Computed values

compound & space group & case & theory & remark & computed electronic band gap [eV] & lab value \\
\hline
trigonal GaIn₂P₃ & P3m1, trigonal & - & DFT (r2SCAN) & - & 0.94 & - \\
half-Heusler ScAuSn & F4̄3m, cubic & at 1.5 gigapascals & HSEsol & - & 0.33 & - \\
rhombohedral ordered YSc₀.₅Ga₀.₅N₂ & R3̄m, rhombohedral & - & DFT (LDA) & - & 0.45 & - \\
trigonal ordered AlSb₀.₅P₀.₅ & P3m1, trigonal & - & WC & - & 0.24 & - \\
2H-copper indium oxide & P6₃/mmc, hexagonal & at 2 gigapascals & hybrid DFT (HSE06) & - & 1.76 & - \\
half-Heusler hafnium nickel tin & - & +3.6% equibiaxial strain in (001) & hybrid DFT (HSE06) & - & 0.20 & HfNiSn (F-43m): band gap 0.49 eV (roughly, above 200 K, from the activation of conduction, on a single crystal) \\
zincblende boron phosphide & F4̄3m, cubic & at 20 gigapascals & HSE06@PBE & - & 1.83 & BP (adamantine, F-43m) at ambient pressure: band gap 2.0 eV (300 K) \\
Laves phase RbBi₂ & - & constrained to the KBi₂ lattice & DFT-PBEsol & - & 0.00 & unstrained RbBi2 (Fd-3m): band gap 0 eV (a metal, no gap) \\
In2AlSb2As & I-4m2 & - & DFT-PBEsol & doubtful: the gap is so narrow that the bands may be crossed or inverted & 0.04 & - \\
hexagonal lanthanum(III) oxide & P3̄m1, trigonal & under uniaxial strain of -1% in the [112̄0] direction & DFT-PBE & - & 3.80 & unstrained La2O3 (P-3m1): band gap 5.4 eV (single crystal, optical absorption edge) \\
trigonal ScAl₂N₃ & P3m1, trigonal & - & r²SCAN+SOC & - & 3.41 & - \\
cubic lithium fluoride & Fm3̄m, cubic & - & GW (G₀W₀@PBE) & - & 13.53 & band gap 14.2 eV \\
cubic zinc(II) selenide & - & - & GW (G₀W₀@PBE) & - & 2.36 & band gap 2.8 eV (cubic) \\
cubic indium(III) nitride & - & - & PBE+D3(BJ) & - & 0.00 & band gap 0.61 eV (zincblende, direct) \\
anhydrite (calcium sulphate) & Cmcm, orthorhombic & - & HSE06+D3(BJ) & - & 8.12 & - \\
hexagonal Nb₂CN & P6̄m2, hexagonal & - & DFT (r2SCAN) & - & 0.00 & - \\